Calculated properties

Within HSE06, of the electrons alone, at long wavelengths, TiNa₂O₃ (space group C2/m) is found to have a RI of 1.832 and a birefringence of 0.293. Within r2SCAN, of the electrons alone, at long wavelengths, δ-aluminium oxide hydroxide (space group Pmn2₁) is found to have a RI of 1.735 and a birefringence of 0.065. In the lab, AlO(OH) (boehmite, Cmcm) shows a refractive index of 1.64 (at 589 nm, single listed index). In the lab, AlO(OH) (diaspore, Pnma) shows a size of the birefringence of 0.048 (single crystal, at 589 nm). Within HSE06, of the electrons alone, at long wavelengths, titanyl fluoride (space group Pm) is found to have a RI of 1.727 and a birefringence of 0.341. Within r2SCAN, of the electrons alone, at long wavelengths, indium trifluoride (space group Pm3̄m) is found to have a RI of 1.422 and a birefringence of 0.000. In the lab, InF3 (R-3c) shows a refractive index of 1.453 (at 589 nm, only one index listed). Within r2SCAN, of the electrons alone, at long wavelengths, Al₃CoLi₄O₈ (space group R3̄m) is found to have a RI of 1.865 and a birefringence of 0.164. Within r2SCAN, of the electrons alone, at long wavelengths, UBaNa₂OS₄ (space group Imm2) is found to have a RI of 2.266 and a birefringence of 0.208. Within r2SCAN, of the electrons alone, at long wavelengths, ZnWO4 (space group P2/c) is found to have a RI of 2.215 and a birefringence of 0.160. When it is measured, the refractive index is 2.19 (single crystal, at 633 nm). spinel zinc aluminum selenide was studied in r2SCAN, of the electrons alone, where its RI equals 2.655 and its birefringence equals 0.000. Within r2SCAN, of the electrons alone, at long wavelengths, CsNbWO6 (space group Ima2) is found to have a RI of 2.168 and a birefringence of 0.094. Within r2SCAN, of the electrons alone, at long wavelengths, PaNdO₄ (space group I4₁/amd) is found to have a RI of 2.263 and a birefringence of 0.038. MoVRbO₆ (space group Pnma) was studied in r2SCAN, of the electrons alone, at long wavelengths, where its RI equals 1.882 and its birefringence equals 0.274. LuCsS₂ (space group R3̄m) was studied in r2SCAN, of the electrons alone, at long wavelengths, where its RI equals 2.168 and its birefringence equals 0.129. lanthanum sulfobromide (space group P6̄2m) was studied in r2SCAN, of the electrons alone, at long wavelengths, where its RI equals 2.444 and its birefringence equals 0.143. Within r2SCAN, of the electrons alone, at long wavelengths, Cs3Nb(O2)4 (space group I-42m) is found to have a RI of 1.677 and a birefringence of 0.002. Within r2SCAN, of the electrons alone, at long wavelengths, InSmO₃ (space group P6₃cm) is found to have a RI of 2.036 and a birefringence of 0.021. Within r2SCAN, of the electrons alone, at long wavelengths, Ba₇B₁₆O₃₁ (space group C2) is found to have a RI of 1.624 and a birefringence of 0.142. K2Nb2Si3O12 (space group C2/c) was studied in r2SCAN, of the electrons alone, at long wavelengths, where its RI equals 1.833 and its birefringence equals 0.015. thortveitite-type scandium digermanate (space group C2/m) was studied in r2SCAN, of the electrons alone, at long wavelengths, where its RI equals 1.891 and its birefringence equals 0.052. When it is measured, the refractive index is 1.847. NbP₃O₁₀ (space group P1) was studied in r2SCAN, of the electrons alone, at long wavelengths, where its RI equals 1.558 and its birefringence equals 0.107. WGaCs₃O₆ (space group P2/m) was studied in r2SCAN, of the electrons alone, at long wavelengths, where its RI equals 1.669 and its birefringence equals 0.032. TaTlB₂O₆ (space group Pmn2₁) was studied in r2SCAN, of the electrons alone, at long wavelengths, where its RI equals 1.905 and its birefringence equals 0.023. Within r2SCAN, of the electrons alone, copper(I) tetrathiophosphate (space group I4̄2m) is found to have a RI of 3.019 and a birefringence of 0.043. PbBO₂F (space group P2₁) was studied in r2SCAN, of the electrons alone, at long wavelengths, where its RI equals 1.805 and its birefringence equals 0.168. Within r2SCAN, of the electrons alone, at long wavelengths, Cs2NaSbF6 (space group Fm-3m) is found to have a RI of 1.573 and a birefringence of 0.000. Within PBEsol, of the electrons alone, at long wavelengths, ScAlCO (space group R-3m) is found to have a RI of 2.997 and a birefringence of 0.360. Within r2SCAN, of the electrons alone, Ag₃Ta₃O₁₂B₂ (space group P6̄2m) is found to have a RI of 2.140 and a birefringence of 0.078. Within r2SCAN, of the electrons alone, at long wavelengths, BeCN₂ (space group Cmc2₁) is found to have a RI of 2.249 and a birefringence of 0.756. Within LDA, of the electrons alone, magnesium molybdate (space group Cmcm) is found to have a RI of 1.870 and a birefringence of 0.040. Experimentally, MgMoO4 (C2/m) has a refractive index of 1.82 (powder, at 589 nm, least principal value, grain immersion in white light). TlAgTe (space group Pnma) was studied in r2SCAN, of the electrons alone, at long wavelengths, where its RI equals 3.839 and its birefringence equals 0.304. Within r2SCAN, of the electrons alone, at long wavelengths, Pb₂CaF₆ (space group I4/mmm) is found to have a RI of 1.695 and a birefringence of 0.015. sulvanite-type copper vanadium selenide was studied in r2SCAN, of the electrons alone, where its RI equals 2.783 and its birefringence equals 0.000. Within r2SCAN, of the electrons alone, at long wavelengths, RbScOF2 (space group P4/mmm) is found to have a RI of 1.728 and a birefringence of 0.314.